| formula | symmetry | system | lab value | functional | result |
|---|---|---|---|---|---|
| Rh-Cu-Pb compound Rh$_2$CuPb | #225 | - | - | r²SCAN | centre of the filled Cu d states -2.31 eV |
| Li2BeH4 | Fd-3m | - | - | r²SCAN | energy of formation -0.28 eV/atom |
| A15 triniobium aluminide | #223 | - | formation enthalpy = -77 kJ/mol (powder, 298 K, Knudsen effusion vapour pressure) | GGA-PBE | energy of formation -0.18 eV/atom |
| LaNi2Zn | R-3m | - | - | GGA-PBE | theoretical band gap 0.00 eV |
| Cu2IO6 | P21212 | - | - | r²SCAN | net moment 0.11 μB/atom |
| Li$_2$Fe$_2$(PO$_4$)(P$_2$O$_7$) | #1 | - | - | r2SCAN+U | net moment 0.00 μB/atom |
| Sr-Ni-Zn compound Sr$_{13}$Ni$_2$Zn$_2$ | #71 | spin-unpolarized | - | r²SCAN | energy of formation 0.03 eV/atom |
| spinel CdFe2O4 | Fd-3m | - | formation enthalpy = -1069.8 kJ/mol | GGA-PBE | energy of formation -1.14 eV/atom |
| Ba4GaTe5 | C2/m | - | - | HSE | theoretical band gap 2.08 eV |
| CuTe$_2$Cl | #14 | - | optical gap = 1.2 eV (single crystal, 298 K, spectral reflectance) | HSE | theoretical band gap 1.23 eV |
| MgSnN$_2$ (magnesium tin nitride) | #33 | - | - | DD-RSH-CAM with spin-orbit coupling | theoretical excess of the least direct gap over the band gap by DD-RSH-CAM 0.00 eV |
| LuPt$_2$Si (lutetium platinum silicide) | #62 | - | - | r²SCAN | net moment 0.00 μB/atom |